First-principles data

[MACE-MPA-0 (machine-learned potential)] B19 TiPt in Pmma: atomic volume = 15.6 Å3/atom [measured: TiPt (Pm-3m): volume 16.26 Å³/atom (diffraction)]
[PBEsol] manganese selenide (MnSe) in Fm-3m (remark: not the ground state): atomic volume = 18.0 Å3/atom [measured: volume 20.66 Å³/atom (diffraction)]
[PET-MAD-S 1.6 (machine-learned potential)] MgHgIn4S8 in F-43m: atomic volume = 22.9 Å3/atom
[PBEsol] Ni2GeSi in Pmn2_1: atomic volume = 12.5 Å3/atom
[optB88-vdW] Sr3Ti2RuO9 in P-3m1: atomic volume = 12.2 Å3/atom
[PBEsol] Ge2SnSi3N8 in C2: atomic volume = 11.0 Å3/atom
[SevenNet-0 (machine-learned potential)] strontium gallium tantalate (Sr2GaTaO6) in I4/m: atomic volume = 12.7 Å3/atom [measured: volume 12.27 Å³/atom (298 K, diffraction)]
[PBEsol] face-centered cubic rhodium: atomic volume = 13.5 Å3/atom [measured: volume 13.75 Å³/atom (diffraction)]
[MACE-MPA-0 (machine-learned potential)] Hf3ZrO4S2Te2 in P1: atomic volume = 16.8 Å3/atom
[PET-OMat-S (machine-learned potential)] W6Mo in C2/m: atomic volume = 16.1 Å3/atom
[PET-OMAD-S (machine-learned potential)] BaSi2 in P6/mmm: atomic volume = 24.4 Å3/atom [measured: volume 26.87 Å³/atom (diffraction)]
[rev-vdW-DF2] Sb3GaSe3STe2 in Cm: atomic volume = 27.5 Å3/atom
[PBE+D3(BJ)] InVSe4 in P2/m: atomic volume = 22.0 Å3/atom
[PET-OMat-S (machine-learned potential)] Ge9Si in Cm: atomic volume = 23.5 Å3/atom
[PBEsol] GeSiO4 in P2_1: atomic volume = 14.7 Å3/atom
[PBEsol] CsRbW4O12 in F-43m: atomic volume = 15.3 Å3/atom